AlGaO3 (space group R32) by HSE06@PBE → theoretical band gap 5.86 eV; vs experiment: AlGaO3 (alloy, R-3c): band gap 6.45 eV (film, XPS energy-loss onset)
Se5TaV (space group P2/m) by MS2 → theoretical band gap 0.00 eV